Computed values

Compound	Space group	Functional	Calculated band gap [eV]	lab value
β-Ga2O3	-	G0W0 with spin-orbit coupling	4.8	band gap = 4.6 eV (beta, monoclinic, powder, 300 K, diffuse reflectance)
ScIn(PO4)2	I-4m2	HSE06	6.0	-
zinc ruthenium oxide ZnRuO4	I-4, tetragonal	r2SCAN	1.0	-
strontium lutetium copper sulfide SrLuCuS3	Cmcm, orthorhombic	DD-r2SCANH with spin-orbit coupling	2.6	-